First-principles data

Formula	Space group	Case	Method	Remark	Result	measured
Ba2BiFeS5	Pnma	-	revPBE+D3	in its own antiferromagnetic order	net spin moment 0.00 Bohr magnetons per atom	-
InI	Cmcm	on the r2SCAN+rVV10 structure	CAM-B3LYP	-	calculated band gap 3.90 eV	-
orthorhombic cobalt phosphide CoP	#62	-	rVV10	-	K0 175 GPa	-
skutterudite CoAs₃	#204	-	OFR2	-	formation energy from the elements -0.36 eV/atom	-
tetragonal rubidium tin bromide RbSn₂Br₅	#140	-	DFT-PBE	-	calculated band gap 2.41 eV	optical gap = 3.2 eV (powder, optical spectroscopy)
layered perovskite Nd₂Ti₂O₇	-	-	r2SCAN+D3	-	formation energy from the elements -3.63 eV/atom	-
triclinic lithium strontium aluminum nitride LiSrAl₃N₄	#2	-	r2SCAN+rVV10	-	energy of cohesion 5.19 eV/atom	-
In4Se3	Pnnm	-	r2SCAN+D4	-	a 12.415 Å; b 15.744 Å; c 4.091 Å	a = 15.297, b = 12.308, c = 4.081 Å (orthorhombic layered, X-ray diffraction, on the paper's own axes)
hexagonal LuMnO₃	#185	-	DFT (LDA)	-	K0 189 GPa	-
B1 KBr	-	-	HSEsol	-	calculated band gap 5.52 eV	band gap = 7.3 eV (300 K)
scheelite-type PbMoO₄	-	-	revPBE	-	calculated band gap 2.99 eV	-
A15 Nb₃Al	-	-	revPBE+D3	-	net spin moment 0.00 Bohr magnetons per atom	-
gray As	-	-	BEEF-vdW	it relaxed far from the starting structure	elastic constant C33 6.3 GPa; elastic constant C44 0.7 GPa; elastic constant C66 38.2 GPa	C33 = 58.7 GPa (trigonal, single crystal, 298 K), C44 = 22.6 GPa (α-As), C66 = 50 GPa (single crystal, ultrasonic pulse echo)
tetragonal iridium oxide IrO₂	#136	-	revPBE	-	site-resolved spin magnetic moment of Ir 0.00 Bohr magnetons	-
zinc telluride ZnTe	-	-	r2SCAN-L	-	formation energy from the elements -0.54 eV/atom	formation enthalpy = -119.2 kJ/mol (zincblende, 298 K)
monoclinic zirconium selenide ZrSe₃	#11	based on the r²SCAN-rVV10 crystal structure	r2SCAN with spin-orbit coupling	-	calculated band gap 0.56 eV	optical gap = 1.25 eV (ZrSe3 type)
indium arsenide InAs	-	-	DFT-PBEsol	-	elastic constant C33 78.6 GPa; elastic constant C44 35.6 GPa; elastic constant C66 35.6 GPa	C44 = 39.59 GPa (single crystal, 293 K)
monoclinic barium aluminum selenide BaAl₄Se₇	#7	based on the r²SCAN-rVV10 crystal structure	DD-r2SCANH with spin-orbit coupling	-	calculated band gap 3.95 eV	-
AlH3	R-3c	-	hybrid DFT (HSE06)	-	calculated direct gap Eg^dir 3.62 eV	optical gap = 3.72 eV (powder, UV-vis diffuse reflectance absorption edge)
CrSi	P213	-	PET-OMat (a learned potential that was trained on PBE), at its own relaxed structure and not DFT's	-	cell volume per atom 12.1 Å³ per atom	volume = 12.33 Å³/atom (diffraction)
almandine garnet Fe₃Al₂Si₃O₁₂	-	-	hybrid DFT (HSE06)	-	elastic constant C33 303 GPa; elastic constant C44 86.3 GPa; elastic constant C66 86.3 GPa	C44 = 94.4 GPa (almandine garnet, single crystal, 293 K, natural garnet)
orthorhombic barium zinc fluoride BaZnF₄	#36	-	HSEsol	-	cell volume per atom 14.6 Å³ per atom	volume = 14.81 Å³/atom (100 K, diffraction)
orthorhombic potassium niobium sulfide K₄Nb₂S₁₁	#29	-	DFT-PBEsol	-	formation energy from the elements -0.94 eV/atom	-
CsSc(SeO3)2	Pnma	on the r2SCAN structure	G₀W₀@r2SCAN, plus r2SCAN's shift by spin-orbit coupling	-	calculated band gap 7.19 eV	optical gap = 5.2 eV (298 K, UV-vis diffuse reflectance)
CsCl-type TiCo	-	-	MS2	-	net spin moment 0.46 Bohr magnetons per atom	-
cubic intermetallic MnIrSn	#216	-	hybrid DFT (HSE06)	in its own antiferromagnetic order	net spin moment 0.00 Bohr magnetons per atom	-
Heusler Ni₂TaAl	-	-	DFT (r2SCAN)	-	cell volume per atom 13.1 Å³ per atom	-
beta-SrCN₂	-	-	PBE0	-	a 3.983 Å; c 15.055 Å	a = 3.973, c = 15.028 Å (293 K, diffraction)
pyrite CoS₂	-	-	optB86b-vdW	-	net spin moment 0.33 Bohr magnetons per atom	saturation moment per atom = 0.28 μB (ground state)
monoclinic K₃Ta₂AsSe₁₁	#9	-	RPBE	it relaxed far from the starting structure	cell volume per atom 34.0 Å³ per atom	volume = 27.78 Å³/atom (diffraction)
magnesite (MgCO3)	R-3c	-	DFT (r2SCAN)	-	εs 6.5	static permittivity = 6.61 (powder, coaxial line at 900 MHz)
rhombohedral scandium chromium oxide Sc₃CrO₆	#148	-	r2SCANh	-	calculated band gap 4.43 eV	-